Computed values

Compound & Space group & Method & Result & experimental value \\
\hline
CaSn₂F₆ & P3, no. 143 & r²SCAN+rVV10 & energy of formation -3.00 eV per atom & - \\
LaPt₂B₂C & I4/mmm, no. 139 & r²SCAN & net moment 0.00 μB per atom & - \\
(112̄0) Nd₄Ti₃O₁₂ surface & R3̄, no. 148 & r²SCAN & surface energy 1.30 J/m² & - \\
CuThNS & P4/nmm, no. 129 & r²SCAN+rVV10 & volume 16.6 Å³ per atom & - \\
TiOBr₂ & C2/m, no. 12 & DD-r²SCANH with spin-orbit coupling & calculated band gap 2.91 eV & - \\
(110) Cu3Au-type NaPb₃ surface & - & r²SCAN+rVV10 & surface energy 0.49 J/m² & - \\
RhSbP & P21/c & r²SCAN & volume 18.5 Å³ per atom & - \\
Pt₂NiAl & I4/mmm, no. 139 & r²SCAN & volume 13.6 Å³ per atom & - \\
(0001) ilmenite-type TiSnO₃ surface & - & vdW-DF-cx & ionization potential 4.79 eV & - \\
ZIF with beryllium centers, chlorine at ring sites 4 and 5, and hydrogen at site 2 & - & r²SCAN-D4 & largest sphere that fits 7.27 Å & - \\
KPd₅Pb₃ & P4/mmm, no. 123 & r²SCAN & volume 22.4 Å³ per atom & - \\
orthorhombic LaGaO₃ & - & r²SCAN & volume 11.8 Å³ per atom & volume = 11.74 Å³/atom (diffraction) \\